{"compound": "AgRbS3", "system": "thin film exposing the (001) face, thickness: approx. 10 Å, indexing: ordered cell", "method": "sX-LDA", "valence band maximum below the vacuum level [eV]": 5.2}
{"compound": "Cr3CN (110)", "space_group": "#63", "system": "thickness t = 10.5 Å", "method": "r2SCAN meta-GGA", "average nearest-neighbor distance [Å]": 1.922, "slab thickness d between the centres of the outermost atoms [Å]": 9.382, "shortest interatomic distance [Å]": 1.833}
{"compound": "ZnHg2Cd2S5 (100)", "space_group": "#119", "system": "thickness t = 4.0 Å", "method": "SevenNet-l3i5+D3(BJ) (machine-learned potential)", "surface energy σ [J/m2]": 0.4}
{"compound": "Cu3Ni", "space_group": "#139", "method": "HSE03", "density of states within about 0.4 eV of the Fermi energy [states/eV per atom]": 0.307}
{"compound": "LaMnOTe2", "space_group": "C2/m", "method": "GGA-PBEsol", "remark": "not the ground state", "density of states within about 0.4 eV of the Fermi energy [states/eV per atom]": 0.402, "max. atomic spin moment ms [μ_B]": 3.774}
{"compound": "WV15", "space_group": "#65", "method": "vdW-DF3-opt2", "density of states within about 0.4 eV of the Fermi energy [states/eV per atom]": 1.583}
{"compound": "Cu3NiO6", "space_group": "#65", "system": "substitutional H on the O site (4-fold site), site fraction 1/18", "method": "r2SCAN meta-GGA", "remark": "doubtful", "unit cell dimension a [Å]": 7.127, "b-axis length [Å]": 9.524, "c-axis length [Å]": 2.847, "doped-site bond distance d_avg, averaged over the 2 nearest neighbours [Å]": 1.670, "lattice volume change on a per-atom basis [%]": -0.901}
{"compound": "Zn3Mo2O9", "space_group": "P21/m", "system": "V substituting for Zn (site 2 of 3), 1 in 6", "method": "GGA-PBEsol", "total magnetization of the cell [μ_B]": 3}
{"compound": "LaBaSi2", "space_group": "#63", "method": "TPSS", "remark": "doubtful: it includes the strain energy of another functional's geometry", "enthalpy of formation [eV/atom]": -0.6}
{"compound": "GaAuAg2F6 (010)", "space_group": "#12", "system": "thickness t = 17.1 Å", "method": "r2SCAN meta-GGA", "valence band maximum below the vacuum level [eV]": 6.6}
{"compound": "Ru6NbTi5 (001)", "space_group": "#71", "system": "thickness t = 13.0 Å", "method": "GGA-PBEsol", "work function Φ [eV]": 4.6}
{"compound": "CuTi3 (110)", "space_group": "#123", "system": "thickness t = 6.1 Å", "method": "PET-OMat-S (machine-learned potential)", "surface energy σ [J/m2]": 1.7}
{"compound": "rock-salt LaSb", "space_group": "Fm-3m", "system": "neutral La vacancy, 32-atom cell", "method": "GGA-PBEsol", "density of states within about 0.4 eV of the Fermi energy [states/eV per atom]": 0.446}
{"compound": "Nb2S", "space_group": "C2/m", "system": "N substituting for S (site 1 of 2), 1 in 12", "method": "optB88-vdW", "density of states within about 0.4 eV of the Fermi energy [states/eV per atom]": 0.588}
{"compound": "ZnRuHf2 (110)", "space_group": "#123", "system": "thickness t = 9.1 Å", "method": "r2SCAN+SOC", "surface energy σ [J/m2]": 1.9}
{"compound": "GaS", "space_group": "R-3m", "system": "Hf substituting for Ga, 1 in 14", "method": "HSE06+D3(BJ)", "calculated largest energy gap near the Fermi level [eV]": 1.583, "calculated energy of the lowest unoccupied state relative to the highest occupied state [eV]": 0.000, "measured": "GaS (3-layer polytype, R-3m): band gap = 2.55 eV (film, room-temperature photoluminescence)"}